TlSbF6 (R-3): theory against experiment

Lattice constant a: calculated: HSE06 7.821 Å; PBEsol 7.66 Å | measured: 7.67 Å (powder X-ray diffraction)
Lattice constant c: calculated: HSE06 8.049 Å; PBEsol 7.672 Å; r²SCAN 7.719 Å | measured: 7.95 Å (powder X-ray diffraction)